At the r²SCAN+D3(BJ) level, C2N2S2Se [Pnma] shows an electron effective mass m* of 0.78 m_0.
According to HSE06, ordered Sr0.2Ca0.8Ag [P4/mmm, No. 123] (+1% biaxial strain parallel to (001)) has an average DOS within approximately ±0.2 eV of the Fermi level of 0.609 states/eV per atom.
At the r2SCAN level, rhombohedral double perovskite Ba2BiTaO6 (at 12 gigapascals) shows a calculated electronic band gap of 2.6 eV. In the lab, Ba2BiTaO6 (R-3) shows a band gap of 3.2 eV (film, 40 nm, optical absorption).
According to WC, AgAl2AsSe2 [I-4m2, No. 119] has a mean atomic volume of 24 Å^3/atom.
According to r2SCAN, Mg3Pt3Al2 [Immm, No. 71] has an average DOS within approximately ±0.2 eV of the Fermi level of 0.269 states/eV per atom.
At the HSE06 level, BaCaCdSb2 [Cmc2_1, No. 36] (+3% axial strain in the [100] direction) shows a lattice parameter a of 4.901 angstrom, a lattice constant b of 18.56 angstrom, a c-axis length of 7.435 angstrom, a volumetric mass density of 5.237 g/cm^3, an average distance from each atom to its closest neighbor of 3.094 angstrom and a shortest bond length from Ca to its first coordination sphere of 3.181 angstrom.
At the SevenNet-0 (machine-learned potential) level, BaBi2Al2O7 [R32, No. 155] (-2% axial strain in the [0001] direction) shows an E_strained − E_unstrained of 1.530 meV atom⁻¹ and a uniaxial stress σ (positive in tension) of -1.324 GPa.
According to r2SCAN, Ba3Sr2CaPd3Ag3 [C2, No. 5] (+1% biaxial strain parallel to (100)) has an average DOS within approximately ±0.4 eV of the Fermi level of 0.484 states/eV per atom, an E_strained − E_unstrained of 1.161 meV atom⁻¹ and an average in-plane normal stress (+ tensile, − compressive) of 0.587 GPa.
At the HSE06 level, Sr2Ni6Sn [C2/m, No. 12] (+0.5% axial strain in the [100] direction) shows an average DOS within approximately ±0.2 eV of the Fermi level of 0.296 states/eV per atom, an E_strained − E_unstrained of 0.099 meV atom⁻¹ and a uniaxial stress σ (positive in tension) of 0.238 GPa.
At the GW (G0W0@PBE) level, ordered In0.5Ga0.25Al0.25P [P3m1, No. 156] shows a calculated lowest direct bandgap of 1.572 eV.
At the AM05 level, a sheet of MoTe2 shows an electron work function of 4.4 eV.
According to PBEsol, CoPd4Ni2Cu [P4mm] has a lattice parameter a of 2.671 angstrom, a c-axis length of 14.28 angstrom, a volumetric mass density of 10.84 g/cm^3, an average distance from each atom to its closest neighbor of 2.589 angstrom, a shortest bond length from Pd to its first coordination sphere of 2.581 angstrom and a maximum first-shell bond length around palladium of 2.671 angstrom.
At the GFN1-xTB (tight binding) level, Ga2AlAs3 [Cm, No. 8] shows a mean atomic volume of 23 Å^3/atom.
At the WC level, HfPo [P6_3/mmc, No. 194] shows an average DOS within approximately ±0.2 eV of the Fermi level of 0.558 states/eV per atom, a mean carrier speed at the Fermi energy of 2.404 10⁵ m/s, a Hill-averaged shear modulus GH of 52.17 GPa, a Hill-averaged Young's modulus of 130.9 GPa, an elastic constant C11 of 140.3 GPa and an elastic constant C12 of 46.72 GPa.
According to PBEsol, Ge3STe2 [Cm, No. 8] has a mean atomic volume of 24 Å^3/atom.
At the PBEsol+SOC level, GdBi2O4Cl [P4/mmm, No. 123] (-3% biaxial strain parallel to (001)) shows a magnetic moment per atom of 0.9 μB/atom.